Simulation summary

Calculations on Ca3ZnO [Pm-3m] with MACE-MPA-0 (machine-learned potential) (remark: without LO-TO splitting) yield a highest Γ-point phonon frequency of 244 cm-1.
With PBEsol, we obtain for hexagonal Lu2TeSeH2 [P-6m2] (superlattice, 1/1 stacking) an atomic volume of 16.2 Å^3/atom.
Calculations on In3GaAs4 [R3m] with PET-OMat-S (machine-learned potential) yield an atomic volume of 28.2 Å^3/atom.
Calculations on rhombohedral NiCu2In4 [R-3m] (under biaxial strain of +3% in the (0001) plane) with HSE06 yield a lowest zone-centre optic mode frequency (negative when imaginary) of 61.97 cm-1.
Calculations on Cs2LiRhCl6 [P-3m1] with PBEsol yield a C33 of 31.58 GPa, a C44 of 3.43 GPa, a Poisson's ratio (Hill) of 0.277, a v_L (polycrystal) of 2.469 km s⁻¹, an aggregate shear-wave velocity V_S of 1.371 km s⁻¹ and a Θ_D (elastic) of 152.7 K.
Calculations on orthorhombic Hf2TiZr6Ag3 [Cmmm] (under biaxial strain of -1.5% in the (001) plane) with r2SCAN yield a mean density of states in a window of roughly ±0.4 eV centred on E_F of 0.826 states/eV per atom, an energy relative to the unstrained structure of 3.395 meV atom⁻¹ and an average in-plane normal stress (+ tensile, − compressive) of -1.828 GPa.
Calculations on cubic NbRh [Pm-3m] with LDA (remark: without LO-TO splitting) yield a highest Γ-point phonon frequency of 60 cm-1.
Calculations on orthorhombic Pb4CdTe5 [Immm] with PBEsol yield an enthalpy of formation of -0.34 eV atom⁻¹.
With HSE12, we obtain for tetragonal Ga4AlN4As [I-4m2] (at 20 GPa) a theoretical energy gap of 0.00 eV.
With HSE06, we obtain for tetragonal Zr5Pt3 [P-4m2] an enthalpy of formation of -0.84 eV atom⁻¹.
With PBEsol, we obtain for ScSnTe [P4/nmm] (at 1 GPa) a lowest zone-centre optic mode frequency (negative when imaginary) of 43.32 cm-1.
With LDA, we obtain for monoclinic CaMoO4 [P2/c] a theoretical smallest direct gap of 2.634 eV. As measured, CaMoO4 (tetragonal scheelite, I41/a) has a band gap of 4.5 eV (single crystal, optical absorption).
With r²SCAN+rVV10, we obtain for Ti3MoCuNi [I4/mmm] an enthalpy of formation of -0.18 eV atom⁻¹.
With PET-OMAD-S (machine-learned potential), we obtain for monoclinic KNaIn2Br4 [P2/m] a bulk modulus B of 18 GPa.
With PBEsol, we obtain for tetragonal AlNbO4 [I-4m2] an atomic volume of 11.4 Å^3/atom.
Calculations on orthorhombic Ga6NP5 [Pmm2] with PET-OMat-S (machine-learned potential) yield an arithmetic mean of the Voigt and Reuss shear moduli of 53.51 GPa, a Hill-averaged Young's modulus of 131.7 GPa, a Poisson's ratio (Hill) of 0.231, a Vickers hardness H_V from an empirical formula of 8.079 GPa, a v_L (polycrystal) of 5.999 km s⁻¹ and an aggregate shear-wave velocity V_S of 3.550 km s⁻¹.
With PET-MAD-S 1.6+D3(BJ) (machine-learned potential), we obtain for 3R-MoSe2 (-1.6% strain applied along the [0001] axis) a direction-averaged lattice contribution to the thermal conductivity at 300 K of 40.76 W/m-K, an in-plane (⊥ c) lattice thermal conductivity at 300 K of 59.67 W/m-K, a lattice contribution to the c-axis thermal conductivity at 300 K of 2.933 W/m-K and an isotropic average of the lattice thermal conductivity tensor at 300 K in the absence of isotopic disorder of 45.33 W/m-K. Measurements on unstrained MoSe2 (P63/mmc) find a thermal conductivity of 2.5 W/(m K) (along c, 295 K, time-domain thermoreflectance) and a thermal conductivity of 35 W/(m K) (in the basal plane, 295 K, time-domain thermoreflectance).
With r2SCAN, we obtain for ReSn4 [I4/mmm] an atomic volume of 25.0 Å^3/atom.
With PET-OMat-S (machine-learned potential), we obtain for Cu3SbS4 [P-43m] (-1.2% uniaxial strain along [111]) a lowest zone-centre optic mode frequency (negative when imaginary) of 64.75 cm-1.
With r²SCAN+rVV10, we obtain for orthorhombic ZrTiSi2 [Pmc21] an enthalpy of formation of -0.87 eV atom⁻¹.
With OFR2, we obtain for tetragonal Sr2NbO4 [I4/mmm] (-1% strain applied along the [110] axis) an atomic volume of 14.4 Å^3/atom.
Calculations on InHf4N4 [I4/m] with PBEsol yield an enthalpy of formation of -1.35 eV atom⁻¹.
Calculations on Be2Cd3STe4 [Imm2] with r2SCAN yield an atomic volume of 27.5 Å^3/atom.
With GFN1-xTB (tight binding), we obtain for GeSi5C5Sn [P3m1] (at 20 GPa) a lowest zone-centre optic mode frequency (negative when imaginary) of 59.92 cm-1.
With mBEEF, we obtain for hexagonal CuInSn [P63mc] a mean density of states in a window of roughly ±0.2 eV centred on E_F of 0.413 states/eV per atom.
Calculations on monoclinic RbPbSbBr2Cl4 [C2] with PET-MAD-S 1.6 (machine-learned potential) yield an enthalpy of formation of -1.36 eV atom⁻¹.
With r2SCAN, we obtain for B20 CoSi [P213] (+1.2% uniaxial strain along [110]) an atomic volume of 10.6 Å^3/atom.
Calculations on rhombohedral NaSr2TlCl6 [R3] with PBEsol yield an arithmetic mean of the Voigt and Reuss shear moduli of 6.98 GPa, a Hill-averaged Young's modulus of 19.04 GPa, a C11 of 33.86 GPa, a C12 of 21.35 GPa and a C13 of 18.84 GPa.
Calculations on monoclinic Cu4Al [C2/m] with PBEsol yield an enthalpy of formation of -0.16 eV atom⁻¹.
With WC, we obtain for Si2CGe [P-4m2] (-0.5% uniaxial strain along [100]) a mean density of states in a window of roughly ±0.2 eV centred on E_F of 0.100 states/eV per atom.
With r2SCAN, we obtain for ZrNi2P2 [I4/mmm] (-0.5% biaxial strain in the (100) plane) an atomic volume of 12.8 Å^3/atom.
With PET-OMat-S (machine-learned potential), we obtain for tetragonal Fe2C [I4/mcm] a lowest zone-centre optic mode frequency (negative when imaginary) of -30.62 cm-1.